When Sc₈Ag₄ZnCd₃ (Fmm2) is calculated with r2SCAN, the average volume per atom is 20.5 Å^3/atom.
We ran r2SCAN on Y₃Pt₂Cd₄ (C2/m) and found that its average volume per atom is 23.0 Å^3/atom.
When CaSe (P6₃/mmc) is calculated with MACE-MPA-0 (machine-learned potential), the average volume per atom is 26.9 Å^3/atom.
When Zr2PdBi3 (P-4m2) is calculated with PET-OMat-S (machine-learned potential), the average volume per atom is 24.5 Å^3/atom.
When Ba2UCoO6 (Fm-3m) is calculated with OFR2 (remark: doubtful), the average volume per atom is 13.5 Å^3/atom.
When LaNdNi₄Ge₂Sb₂ (Imma) is calculated with PBEsol, the average volume per atom is 17.8 Å^3/atom.
When PdCuIn₄ (I422) is calculated with r2SCAN, the average volume per atom is 19.9 Å^3/atom.
When MgWO₄ (I4₁/a) is calculated with MACE-MPA-0 (machine-learned potential), the average volume per atom is 11.6 Å^3/atom. When MgWO4 (P2/c) is measured, the volume is 10.98 Å³/atom (diffraction).